Computed values

| Compound | Symmetry | System | Method | Result | expt. |
|---|---|---|---|---|---|
| CuZn4O5 | R3m | - | BLYP | density of states within about 0.2 eV of the Fermi level 0.353 states/eV per atom; largest spin moment on one atom 0.003 μB | - |
| PtNiRuSi6 | Imm2 | - | PET-OMat-S (machine-learned potential) | lowest optical phonon at the zone centre (negative if imaginary) 84.80 cm⁻¹ | - |
| HfVCN | R3m | - | PBEsol+SOC | density of states within about 0.2 eV of the Fermi level 0.426 states/eV per atom; mean Fermi velocity 4.188 10⁵ m/s | - |
| Hg3S2Te | P3m1 | - | Stillinger-Weber (force field) | volume 27.6 Å³/atom | - |
| Zr6C5N | C2/m | in the Ti6C5N lattice | DFT-LDA | density of states within about 0.4 eV of the Fermi level 0.181 states/eV per atom | - |
| ordered Cd1.5Mg0.5SnO4 | Pm | (100) in-plane biaxial strain of +1% | SevenNet-l3i5 (machine-learned potential) | energy relative to the unstrained cell 1.643 meV/atom; mean in-plane stress, positive in tension 2.029 GPa | - |
| GaN | Fmm2 | under 1.5 GPa | r2SCAN+rVV10 | volume 12.4 Å³/atom | GaN (P63mc) at ambient pressure: volume = 11.52 Å³/atom (diffraction) |
| Ag2PbGeO4 | P-3m1 | - | SevenNet-l3i5 (machine-learned potential) | formation energy -0.65 eV/atom | - |